1. B2 AgLi: DFT (PBEsol) νH 0.366
2. w-BN (P63mc), (10-10)-plane biaxial strain: +1%: PW91 calculated min. direct gap 8.204 eV; vs measured: BN (hexagonal (layered), P63/mmc): smallest direct gap = 6.42 eV (film, 300 K, photocurrent excitation spectroscopy)
3. AgCu6In5 (P3m1), under 4 GPa: DFT (PBEsol) average volume per atom 16.5 Å³/atom
4. NbO4V (P21): r²SCAN+D3(BJ)-ATM maximum site-projected spin moment 1.486 Bohr magnetons
5. Co4Ge4HfTa (Cmmm): DFT (PBE) density of states N(E) averaged over approximately EF ± 0.2 eV 0.609 states/eV per atom
6. CdCl2, two-dimensional (2D) nanosheet, uniaxially strained in-plane by +3%, normal to a shortest lattice vector, remaining dimensions unchanged: HSE06 hybrid DFT conduction band minimum below the vacuum level 3.64 eV
7. MgMn (Pm-3m): WC (remark: not the ground state) magnetization M 1.48 Bohr magnetons per atom
8. Ag2CuSn (P21/m), +2.4% biaxial strain in the (001) plane: DFT-LDA (remark: doubtful: the k-mesh, or the interpolation on it, may be too coarse) density of states N(E) averaged over approximately EF ± 0.2 eV 0.272 states/eV per atom
9. Al4P3N (P-43m): DFT-LDA hole effective mass (harmonic mean over directions) 0.391 m₀
10. Cd5Ga3 (Pmmm), (010)-plane biaxial strain: +1%: DFT (PBEsol) first-shell Ga bond distance (max.) 3.373 Å, out-of-plane strain ε⊥ for the (010) orientation -0.882 %
11. GeSiO4 (Cmmm): MACE-MPA-0 (machine-learned potential) E_form -2.27 eV per atom
12. IrPt2PdSi4 (Pm), -0.5% uniaxial strain along [010]: DFT (PBEsol) first-shell Pd bond distance (max.) 2.911 Å, average strain perpendicular to the loading direction 0.188 %